DFT results

GGA-PBEsol predicts that Sr2Ga2O5 [Immm, #71] has a density of 3.550 g/cm³, a mean distance to the nearest neighbour of 1.925 Å, a lattice constant a of 3.735 Å, a lattice constant b of 6.063 Å, a lattice constant c of 16.30 Å and a mean distance from the Ga site to its 3 nearest neighbours of 1.767 Å.
As measured, unstrained Li2ZnTi3O8 (ordered spinel, P4332) has a density of 3.97 g/cm³ (X-ray density). r²SCAN predicts that Li2ZnTi3O8 [P213] (+1.6% biaxial strain in the (001) plane) has a density of 3.950 g/cm³, a mean distance to the nearest neighbour of 1.922 Å, a shortest distance from Ti to its first shell of neighbours of 1.857 Å, a longest distance from Ti to its first shell of neighbours of 2.095 Å and a strain normal to the (001) plane of -1.701 %.
r²SCAN predicts that ordered Nb2WSi1.5Ge0.5 [Cm, #8] has a density of 9.601 g/cm³, a mean distance to the nearest neighbour of 2.521 Å, a lattice constant a of 13.22 Å, a lattice constant b of 7.094 Å, a lattice constant c of 9.348 Å and a β of the conventional cell of 135.0 °.
GGA-PBEsol gives MnFe3Ga4 [R3, #146] a density of 8.209 g/cm³, a mean distance to the nearest neighbour of 2.394 Å, a lattice constant a of 6.604 Å, a lattice constant c of 8.056 Å and a mean distance from the Ga site to its 13 nearest neighbours of 2.677 Å.
HSE gives MgZrO3 [R-3] a density of 4.696 g/cm³, a mean distance to the nearest neighbour of 2.037 Å, a lattice constant a of 5.328 Å, a lattice constant c of 14.11 Å and a mean distance from the Mg site to its 6 nearest neighbours of 2.140 Å.
Measurements on Ba2ZnMoO6 (Fm-3m) find a = 8.103 Å. HSE predicts that Ba2ZnMoO6 [Fm-3m] has a density of 6.643 g/cm³, a mean distance to the nearest neighbour of 2.125 Å, a lattice constant a of 8.103 Å and a mean distance from the Zn site to its 6 nearest neighbours of 2.140 Å.
GGA-PBEsol gives PdNi3Ge2 [P3m1] a density of 9.508 g/cm³, a mean distance to the nearest neighbour of 2.399 Å, a lattice constant a of 4.010 Å, a lattice constant c of 10.73 Å and a mean distance from the Pd site to its first shell of neighbours of 2.622 Å.
r²SCAN predicts that YNiIn [C2/m] has a density of 7.014 g/cm³, a mean distance to the nearest neighbour of 2.630 Å, a lattice constant a of 11.71 Å, a lattice constant b of 4.297 Å, a lattice constant c of 5.024 Å and a β of the conventional cell of 100.6 °.
HSE gives Sc2GeSe4 [C2/m, #12] a density of 4.620 g/cm³, a mean distance to the nearest neighbour of 2.689 Å, a lattice constant a of 14.61 Å, a lattice constant b of 3.884 Å, a lattice constant c of 6.729 Å and a β of the conventional cell of 115.7 °.
HSE predicts that Mg2PtO4 [Cmmm, #65] has a density of 6.619 g/cm³, a mean distance to the nearest neighbour of 2.045 Å, a lattice constant a of 5.965 Å, a lattice constant b of 8.521 Å, a lattice constant c of 3.037 Å and a mean distance from the Pt site to its 6 nearest neighbours of 2.010 Å.
r²SCAN predicts that BaSn2 [Pnma, #62] has a density of 5.563 g/cm³, a mean distance to the nearest neighbour of 3.168 Å, a lattice constant a of 9.791 Å, a lattice constant b of 7.320 Å, a lattice constant c of 12.49 Å and a mean distance from the Sn site to its 3 nearest neighbours of 2.948 Å.
r²SCAN gives HfTa6P4 [P-6m2] a density of 13.00 g/cm³, a mean distance to the nearest neighbour of 2.558 Å, a lattice constant a of 7.806 Å, a lattice constant c of 3.360 Å and a mean distance from the Ta site to its first shell of neighbours of 2.737 Å.
GGA-PBEsol predicts that MnFe3PdCo5 [Pmm2, #25] (remark: doubtful) has a density of 9.391 g/cm³, a mean distance to the nearest neighbour of 2.446 Å, a lattice constant a of 2.521 Å, a lattice constant b of 3.420 Å, a lattice constant c of 12.79 Å and a mean distance from the Co site to its 12 nearest neighbours of 2.500 Å.
In experiments on Cu2SiSe3 (β, monoclinic, Cc), the density is 5.15 g/cm³. r²SCAN predicts that Cu2SiSe3 [Cm] (Imm2 order) has a density of 5.236 g/cm³ and a mean distance to the nearest neighbour of 2.327 Å.
r²SCAN gives Cs2SnF4I2 [I4/mmm, #139] a density of 4.440 g/cm³, a mean distance to the nearest neighbour of 2.537 Å, a lattice constant a of 7.582 Å, a lattice constant c of 9.295 Å and a mean distance from the F site to its first shell of neighbours of 2.005 Å.
r²SCAN gives ordered Ti3Te0.5S0.5 [Pm, #6] a density of 5.531 g/cm³, a mean distance to the nearest neighbour of 2.553 Å, a lattice constant a of 7.079 Å, a lattice constant b of 8.052 Å, a lattice constant c of 7.080 Å and a β of the conventional cell of 94.23 °.
In the lab, Tl2S5 (P212121) shows a density of 5.18 g/cm³ (single crystal, directly measured density). r²SCAN gives Tl2S5 [C2/m] a density of 5.461 g/cm³, a mean distance to the nearest neighbour of 2.419 Å, a lattice constant a of 10.33 Å, a lattice constant b of 8.159 Å, a lattice constant c of 4.533 Å and a β of the conventional cell of 115.0 °.
r²SCAN predicts that LuInSn2 [P4/nmm, #129] has a density of 8.903 g/cm³, a mean distance to the nearest neighbour of 3.121 Å, a lattice constant a of 4.405 Å, a lattice constant c of 10.13 Å and a mean distance from the In site to its 12 nearest neighbours of 3.259 Å.
r²SCAN predicts that Ta2MnPd9 [P4/mmm, #123] has a density of 12.56 g/cm³, a mean distance to the nearest neighbour of 2.716 Å, a lattice constant a of 3.924 Å, a lattice constant c of 11.80 Å and a mean distance from the Ta site to its 12 nearest neighbours of 2.766 Å.
HSE predicts that YGa6As7 [R3m] has a density of 5.053 g/cm³, a mean distance to the nearest neighbour of 2.482 Å, a lattice constant a of 4.058 Å, a lattice constant c of 71.32 Å and a mean distance from the Y site to its 4 nearest neighbours of 2.732 Å.
GGA-PBEsol gives Mg2Hg2ZnSe5 [Imm2] a density of 5.714 g/cm³, a mean distance to the nearest neighbour of 2.554 Å, a lattice constant a of 4.218 Å, a lattice constant b of 4.227 Å, a lattice constant c of 29.66 Å and a mean distance from the Hg site to its 4 nearest neighbours of 2.650 Å.
GGA-PBEsol predicts that Cu3Co4Ru [Cm, #8] has a density of 9.757 g/cm³, a mean distance to the nearest neighbour of 2.433 Å, a lattice constant a of 16.49 Å, a lattice constant b of 2.495 Å, a lattice constant c of 4.388 Å and a β of the conventional cell of 96.26 °.
r²SCAN gives CoZn2Ge [P6_3/mmc, #194] a density of 7.961 g/cm³, a mean distance to the nearest neighbour of 2.429 Å, a lattice constant a of 3.975 Å, a lattice constant c of 7.999 Å and a mean distance from the Co site to its 11 nearest neighbours of 2.568 Å.
r²SCAN predicts that HfNbSi4C6 [Cm, #8] has a density of 5.356 g/cm³, a mean distance to the nearest neighbour of 1.926 Å, a lattice constant a of 5.547 Å, a lattice constant b of 9.793 Å, a lattice constant c of 5.540 Å and a β of the conventional cell of 110.1 °.